Calculated properties

When Cu3Al [Pmmn] is calculated with EAM (force field), the energy relative to the Pmmm structure is 4.44 meV/atom. When Sn3Se4Te2 [C2/m] (P = 1.5 GPa) is calculated with optB88-vdW, the volume is 28 Å³/atom. When Ga2AlAs3 [P-4m2] is calculated with r²SCAN0, the calculated smallest direct gap is 2.599 eV. We ran GFN1-xTB (tight binding) on zinc-blende InAs [F-43m] (+0.75% uniaxial strain along [111]) and found that its energy relative to the unstrained cell is 0.241 meV/atom and its uniaxial stress, positive in tension is 0.394 GPa. When Mn2CoNi [Pmmm] (P = 8 GPa) is calculated with PBEsol, the density of states within about 0.4 eV of the Fermi level is 1.238 states/eV per atom and the largest spin moment on one atom is 1.993 μB. When CdSnO2 [P4mm] is calculated with PBE+D3(BJ), the density is 6.484 g/cm³, the mean distance to the nearest neighbour is 2.207 Å, the lattice constant c is 4.351 Å and the mean distance from the Cd site to its 4 nearest neighbours is 2.231 Å. We ran PBEsol on ordered PbHf0.5Ti0.5O3 [R3m] ((11-20)-plane biaxial strain: +0.5%) and found that its mean electron mass is 1.09 m_e. We ran PBEsol on ordered ZrSi0.5Ge0.5O4 [Pmmm] ((010)-plane biaxial strain: -1.5%) and found that its lattice constant a is 2.977 Å, its lattice constant b is 6.544 Å, its lattice constant c is 6.539 Å, its density is 5.360 g/cm³, its mean distance to the nearest neighbour is 1.906 Å and its shortest distance from Zr to its first shell of neighbours is 1.972 Å. When Pb7S5Te2 [C2/m] (uniaxial strain ε = +1.5% along [010]) is calculated with PBEsol, the volume is 28 Å³/atom. When GeZnO2 [P4mm] is calculated with LDA, the mean electron mass is 0.78 m_e. We ran PBEsol on Cd2AsI [R-3m] (+2% biaxial strain parallel to (10-10), zero out-of-plane strain) and found that its mean distance to the nearest neighbour is 2.886 Å, its shortest distance from I to its first shell of neighbours is 3.241 Å and its longest distance from I to its first shell of neighbours is 3.287 Å. When Rh5B4 [P63/mmc] (uniaxial strain ε = -2% along [11-20]) is calculated with PBEsol, the energy relative to the unstrained cell is 2.641 meV/atom and the uniaxial stress, positive in tension is -3.896 GPa. We ran rev-vdW-DF2 on W2SnMoSe4Te4 [Cm] (+2% biaxial strain in the (100) plane) and found that its longest distance from Mo to its first shell of neighbours is 3.064 Å and its strain normal to the (100) plane is -1.337 %. When WS3 (tungsten(VI) sulfide) [P6/mmm] (P = 3 GPa) is calculated with r²SCAN, the density of states within about 0.4 eV of the Fermi level is 0.467 states/eV per atom. We ran r²SCAN on ordered Cd0.375Zn0.625 [Pmm2] (P = 12 GPa) and found that its calculated band gap is 0.0 eV. We ran PBEsol on ordered ScGa0.5Al0.5O3 [R3] ((0001)-plane biaxial strain: +1.5%) and found that its energy relative to the unstrained cell is 5.791 meV/atom and its mean in-plane stress, positive in tension is 6.190 GPa. When a two-dimensional (2D) nanosheet of Bi2ScIn3Sb2Te12 (under an in-plane biaxial strain of +1.5%) is calculated with PBE, the mean distance to the nearest neighbour is 2.973 Å, the height between the outermost atoms is 7.180 Å, the shortest distance from In to its first shell of neighbours is 2.914 Å and the longest distance from In to its first shell of neighbours is 3.342 Å. When B2 LaHg is calculated with PBE, the elastic constant C44 is 24.51 GPa, the Poisson's ratio (Hill average) is 0.358, the longitudinal speed of sound in a polycrystal is 2.754 km/s, the transverse speed of sound in a polycrystal is 1.296 km/s and the elastic Debye temperature is 139.7 K. When Sn2GeSiN4 [Pmc21] is calculated with PET-OMat-S (machine-learned potential), the shear modulus (Hill average) is 74.10 GPa, the Young's modulus (Hill average) is 181.5 GPa, the Poisson's ratio (Hill average) is 0.225, the longitudinal speed of sound in a polycrystal is 5.905 km/s, the transverse speed of sound in a polycrystal is 3.518 km/s and the elastic Debye temperature is 485.0 K. We ran PET-MAD-S 1.6 (machine-learned potential) on In5AlN6 [P3m1] ((0001)-plane biaxial strain: -0.75%) and found that its energy relative to the unstrained cell is 1.406 meV/atom and its mean in-plane stress, positive in tension is -2.072 GPa. We ran r²SCAN on cubic scandium(III) nitride (P = 15 GPa) and found that its lattice constant a is 4.417 Å, its density is 4.544 g/cm³, its mean distance to the nearest neighbour is 2.209 Å, its shortest distance from N to its first shell of neighbours is 2.209 Å, its longest distance from N to its first shell of neighbours is 2.209 Å and its change in volume is -6.035 %. Experimentally, ScN (Fm-3m) at ambient pressure has a = 4.44 Å (diffraction). Experimentally, ScN (cubic, Fm-3m) at ambient pressure has a density of 4.21 g/cm³ (theoretical (fully dense) density). When WC-type molybdenum monocarbide is calculated with PBE, the density is 8.605 g/cm³, the mean distance to the nearest neighbour is 2.199 Å, the lattice constant a is 2.917 Å, the lattice constant c is 2.827 Å and the mean distance from the C site to its 6 nearest neighbours is 2.199 Å. Experiment gives it a density of 8.65 g/cm³ (γ, hexagonal) and a = 2.9 Å (γ, hexagonal). We ran r²SCAN on 4H-Ge [P63/mmc] (+1.8% shear strain between [1-100] and [11-20]) and found that its energy relative to the unstrained cell is 1.236 meV/atom and its shear stress is 1.025 GPa. We ran MACE-MPA-0+D3(BJ) (machine-learned potential) on Ca2TiSnO6 [P4mm] and found that its volume is 13 Å³/atom.